{"compound": "NiBi₂Se", "space_group": "#166", "method": "r²SCAN, from the Fermi surface", "mean plasma frequency [eV]": 3.13}
{"compound": "Ba₂Ge₃Te", "space_group": "#11", "method": "r²SCAN+rVV10", "volume [Å³/atom]": 37.0}
{"compound": "NaCaAu₄", "space_group": "#216", "method": "r²SCAN", "density [g/cm³]": 11.45, "energy above competing phases [meV/atom]": 26, "cohesive energy [eV/atom]": 3.36, "states at Fermi level [per eV per atom]": 0.39}
{"compound": "SrCu", "space_group": "#194", "system": "compare: elements", "method": "DFT-LDA", "volume in LDA [Å³ per atom]": 28.30, "formation energy in LDA [eV per atom]": -0.074}
{"compound": "LuRh₂In", "space_group": "#225", "method": "PBEsol, quasi-harmonic to first order", "mean linear thermal expansion at 300 K by PBEsol [10⁻⁶/K]": 10.1, "mean linear thermal expansion from 300 to 1000 K by PBEsol [10⁻⁶/K]": 10.5, "mean Grüneisen parameter at 300 K by PBEsol": 1.98, "thermal pressure coefficient at 300 K by PBEsol [MPa/K]": 4.68}
{"compound": "RbPd2As2", "space_group": "C2/m", "method": "r²SCAN+rVV10", "density [g/cm³]": 6.11, "energy above competing phases [meV/atom]": -12, "cohesive energy [eV/atom]": 3.68, "states at Fermi level [per eV per atom]": 0.28}
{"compound": "SrPt₃P", "space_group": "#99", "method": "anisotropic Eliashberg theory in r²SCAN", "superconducting temperature by anisotropic Eliashberg theory in r2SCAN [K]": 8.3, "measured": "SrPt3P (P4/nmm): superconducting temperature 8.5 K (single crystal, electrical resistivity)"}
{"compound": "Rh₂GaAs", "space_group": "#26", "method": "r²SCAN", "volume [Å³/atom]": 15.3}
{"compound": "CdSnSCl₂", "space_group": "#63", "system": "gap: HSE06, wavelength: 589, thickness: 500", "method": "r²SCAN with independent particles and HSE06's gap, where absorption reaches 1 per μm", "remark": "by direct transitions alone, 0.15 eV above the indirect gap", "photon energy at which absorption reaches 1 per μm [eV]": 3.57}
{"compound": "BaHSBr", "space_group": "P63mc", "method": "r²SCAN+rVV10", "volume [Å³/atom]": 28.9}
{"compound": "BaTaNbO₆", "space_group": "#173", "method": "GGA-PBEsol", "net moment [μB/atom]": 0.00}
{"compound": "KCrTe", "space_group": "#129", "method": "r²SCAN+rVV10", "largest atomic moment [μB]": 4.01, "magnetisation [T]": 0.00, "lead of parallel spins over the best other order [meV per magnetic atom]": -302}
{"compound": "MnFe2IrSi2", "space_group": "P-3m1", "method": "GGA-PBE", "largest atomic moment [μB]": 2.84, "magnetisation [T]": 0.00, "size of the spin polarisation at Fermi level [%]": 0.0, "lead of parallel spins over the best other order [meV per magnetic atom]": -10}
{"compound": "SrZnBi₂", "space_group": "#139", "system": "wavelength: 677, thickness: 10", "method": "r²SCAN", "least plasma energy over polarisations [eV]": 0.63, "ratio of the second-greatest to the greatest of the three principal plasma energies": 1, "reflectance at 677 nm [%]": 33, "plasmonic quality −ε1/ε2 at 677 nm": 0.00, "lightness L*": 72, "redness a*": -5}
{"compound": "CuAuSe4", "space_group": "P21/m", "method": "r²SCAN, of the electrons alone", "refractive index": 4.014, "birefringence": 0.906}
{"compound": "Co₃OsSb₁₂", "space_group": "#148", "method": "GGA-PBEsol", "mean linear thermal expansion at 300 K in the full quasi-harmonic approximation by PBEsol [10⁻⁶/K]": 8.5, "share of the other modes' expansion at 300 K that stiffening modes cancel, by PBEsol [%]": 3}
{"compound": "Zr₄AsSBr₄", "space_group": "#164", "method": "r²SCAN", "mean plasma frequency within the layers in r2SCAN [eV]": 4.89}
{"compound": "Lu2BiSbS6", "space_group": "R3", "method": "r²SCAN+D4", "energy of formation [eV/atom]": -1.31}
{"compound": "Li₂MgSiO₄", "space_group": "#82", "method": "HSE", "volume [Å³/atom]": 10.3, "measured": "Li2MgSiO4 (P21/c): volume 10.51 Å³/atom (diffraction)"}
{"compound": "SrBrCl", "space_group": "#129", "method": "GGA-PBEsol", "net moment [μB/atom]": 0.00}
{"compound": "Zn₂In₂S₅", "space_group": "#160", "method": "r²SCAN+rVV10", "net moment [μB/atom]": 0.00}
{"compound": "AuBr₂Cl", "space_group": "#12", "method": "r²SCAN+rVV10", "calculated band gap [eV]": 0.31}
{"compound": "LiAlS2", "space_group": "I-42d", "method": "r²SCAN", "energy of formation [eV/atom]": -1.48}
{"compound": "TiNb8Ga", "space_group": "R3m", "method": "r²SCAN", "energy of formation [eV/atom]": -0.08}
{"compound": "Cr₄AlB₄", "space_group": "#71", "method": "r²SCAN", "volume [Å³/atom]": 8.8}
{"compound": "Cu2ZnSnS4", "space_group": "Pmn21", "method": "r²SCAN", "density [g/cm³]": 4.60, "energy above competing phases [meV/atom]": 10, "cohesive energy [eV/atom]": 3.61, "measured": "Cu2ZnSnS4 (tetragonal): density 4.55 g/cm³ (calculated from X-ray cell)"}
{"compound": "PdPb", "space_group": "#221", "system": "wavelength: 633, thickness: 10", "method": "GGA-PBEsol", "yellowness b*": 17, "chroma C*": 18, "share of sunlight that a flat surface absorbs [%]": 30, "transmittance of daylight through a film 10 nm thick [%]": 36, "width of the hyperbolic range of photon energy [eV]": 0.00, "contrast of the reflectance between polarisations at 633 nm [points]": 0}
{"compound": "Tl₈Se₇", "space_group": "#225", "method": "r²SCAN", "net moment [μB/atom]": 0.00}
{"compound": "Li2HgSnSe4", "space_group": "I-42m", "method": "r²SCAN, of the electrons alone, at long wavelengths", "refractive index": 2.535, "birefringence": 0.205}
{"compound": "PbMgZn₂Te₄", "space_group": "#160", "method": "HSE", "calculated band gap [eV]": 2.11}
{"compound": "RbGeSiH", "space_group": "#31", "method": "G0W0 from r²SCAN (with r²SCAN's spin-orbit coupling added)", "calculated least direct gap by G0W0 with spin-orbit coupling [eV]": 1.99, "calculated excess of the least direct gap over the band gap by G0W0 with spin-orbit coupling [eV]": 0.06}
{"compound": "BaSi₆ON₈", "space_group": "#44", "method": "G0W0 from r²SCAN", "least direct gap by G0W0 from r2SCAN [eV]": 6.52, "excess of the least direct gap over the band gap by G0W0 from r2SCAN [eV]": 0.09}